Simulation summary

According to r2SCAN, MgPd5Zn4 in P4/mmm has a bulk modulus B of 145 GPa.

According to r2SCAN, Sr4MgSi2N6 in Fddd has a bulk modulus B of 94 GPa.

According to r2SCAN, Cu2Sr3O4Cl2 in I4/mmm has a bulk modulus B of 71 GPa.

At the r2SCAN+rVV10 level, beta-AlCuCl4 shows a bulk modulus B of 16 GPa.

At the r2SCAN level, KV5Se8 in Cm shows a bulk modulus B of 55 GPa.

According to r2SCAN, Ir3Rh2V3 in Immm has a bulk modulus B of 283 GPa.

According to r2SCAN, Y3La5 in Cmmm has a bulk modulus B of 30 GPa.

At the r2SCAN+rVV10 level, BiLa3N in P6_3/mmc shows a bulk modulus B of 59 GPa.

At the r2SCAN+rVV10 level, 4H-GaSe shows a bulk modulus B of 32 GPa. In experiments on GaSe (P-6m2), the bulk modulus is 35.5 GPa (synchrotron X-ray diffraction in a diamond anvil cell).

At the r2SCAN level, FeSc2Si2 in C2/m shows a bulk modulus B of 110 GPa.

At the r2SCAN level, Zr2MnZn16 in R3m shows a bulk modulus B of 109 GPa.

According to r2SCAN+U, AgNiGaF6 in P-31c has a bulk modulus B of 59 GPa.